First-principles data

At the r²SCAN level, HfTa3N6 (hafnium tantalum nitride) (space group P21/m) shows a bulk elastic modulus of 328 GPa.
According to r²SCAN, the (1 1 2) face of Sc-Zr-Au compound ScZrAu4 (space group P4/mmm) has a work function Φ of 3.7 eV.
According to r²SCAN, Nb2CCl2 (space group P-3m1) has a calculated bandgap of 0.0 eV. In the lab, Nb2CCl2 (MXene) shows a band gap of 0 eV (a metal, no gap).
At the r²SCAN level, LiZnP (space group F-43m) shows a calculated bandgap of 1.6 eV. In the lab, it shows a band gap of 2.04 eV (half-Heusler).
According to r²SCAN, the (10-12) face of δ-AuSn has a specific surface energy of 0.7 J/m^2.
At the PBEsol level, the W-Mn-Pt compound WMnPt6 (space group P4/mmm) (compare: mixture) shows a PBEsol equilibrium volume of 14.82 A^3/atom, a PBEsol formation energy of -0.258 eV/atom and a maximum local magnetic moment (PBEsol) of 3.54 Bohr magnetons.
At the r²SCAN level, interstitial He (He_i) in vanadium diphosphide (space group C2/m) (remark: in a cell of 18 atoms) shows a He binding energy (one added atom) of -3.15 eV and a relaxation volume of one He interstitial of 7.1 Å3.
According to BEEF-vdW, on RPBE's structures, the (1 1 0) face of HfZr2Ni4Sb4 (hafnium zirconium nickel antimonide) (space group P-42m) (slab: large) has a BEEF-vdW carbon adsorption energy E_ads of 2.52 eV, a ΔE_CH3* (BEEF-vdW) of 0.02 eV and a ΔE_C* − ΔE_CH3* (BEEF-vdW) of 2.50 eV.
According to r²SCAN, interstitial S (S_i) in Zr2AlC MAX phase (space group P63/mmc) (remark: with one Al atom pushed out of its site) has a relaxation volume of one S interstitial of -3.5 Å3.
According to r²SCAN, the (1 0 1) face of LiNiSbO4 (space group Imma) has a specific surface energy of 1.1 J/m^2.
According to r2SCAN+rVV10, Cu2HgSiSeS3 (space group Cm) has an E_f of -0.5 eV/atom.
According to r²SCAN, CaY4O6 (calcium yttrium oxide) (space group Cmcm) has an E_f of -3.4 eV/atom.
According to r²SCAN, YHf4N6 (yttrium hafnium nitride) (space group Cmcm) has an E_f of -2.0 eV/atom.
According to r²SCAN, the Sc-Mg compound ScMg3 (space group Pm-3m) has a maximum atomic magnetic moment μ_max of 0.55 Bohr magnetons, a μ_0M_s of 0.00 T, a modulus of the electron spin polarization P(E_F) of 0.00 % and a FM stabilisation energy against the most favourable competing order of -14 meV per magnetic atom.
At the a hydrogen-like model (on r2SCAN's band mass) level, a Ga substitutional on Sn (GaSn) in Cd2SnSiP4 (space group I-4) (remark: a hydrogen-like estimate) shows an E_A − E_V of 0.03 eV and an energy separation between the deepest defect level and the nearest band edge of 0.03 eV.
According to an optimally tuned hybrid (PBE-based, with a spin-orbit correction), Zn3SeS2 (space group Cc) has a calculated difference between the minimum direct gap and the fundamental gap with the optimally tuned hybrid functional of 0.00 eV.
At the r²SCAN level, the (10-14) surface of CaMgS2 (space group R-3m) shows a specific surface energy of 0.5 J/m^2.
At the r2SCAN+U level, ilmenite-type NiMnO3 shows a bulk elastic modulus of 206 GPa.
According to PBE0, Ba5Sc6O14 (barium scandium oxide) (space group Cmc21) has an atomic volume of 18 A^3/atom.
According to r²SCAN, Ca3InO (calcium indium oxide) (space group Pm-3m) has an atomic volume of 23 A^3/atom.
At the RPBE level, the (0 0 1) face of Fe5SiB2 (space group I4/mcm) shows an E_ad of H using RPBE of -0.228 eV.
According to r2SCAN+rVV10, the (0001) face of ZnC2Se2O6F6 (space group R-3) has an E_vac − E_CBM (semilocal DFT) of 2.81 eV and a semilocal ionisation potential IP = E_vac − E_V of 7.12 eV.
At the HSE06 level, Ag2PdF4 (silver palladium fluoride) (space group I4/mmm) shows a calculated bandgap of 3.3 eV.
At the r2SCAN+rVV10 level, the (20-23) surface of Tl (space group P63/mmc) shows a work function Φ of 3.7 eV. When Tl (P63/mmc) is measured, the work function is 3.84 eV (compiled value for the polycrystalline element).
At the r2SCAN+rVV10 level, chalcopyrite CdSnAs2 (space group I-42d) shows an atomic volume of 28 A^3/atom.
According to HSE06, AgZn2O(BO3) (space group P21/c) has a calculated bandgap of 2.6 eV.
At the r²SCAN level, the Cu-Au-Al compound Cu5Au4Al (space group P-1) shows a crystal density of 13.22 g cm⁻³, an energy above the convex hull of competing phases of 10 meV atom⁻¹, a cohesion energy of 3.80 eV/atom and a DOS(E_F) of 0.29 per eV per atom.
At the r²SCAN level, Sr24Hf6O35Te (space group P1) shows an atomic volume of 16 A^3/atom.
At the HSE06 level, ZnHfCl6 (zinc hafnium chloride) (space group P-31c) shows a calculated bandgap of 5.1 eV.
According to r2SCAN+rVV10, Bi8MoAs7S24 (space group P1) has a crystal density of 5.36 g cm⁻³, an energy above the convex hull of competing phases of 89 meV atom⁻¹ and a cohesion energy of 3.33 eV/atom.
At the r2SCAN, against HSE06's band edges level, interstitial Mg (Mg_i) in polar orthorhombic zirconium oxide shows an E_C − E_D of 0.62 eV, an E_A − E_V of 4.88 eV and an energy separation between the deepest defect level and the nearest band edge of 0.93 eV.
According to RPBE, the (11-20) face of Hf-Sn compound Hf5Sn2 (space group P-3m1) (slab: large) has an E_ad of H using RPBE of -1.06 eV.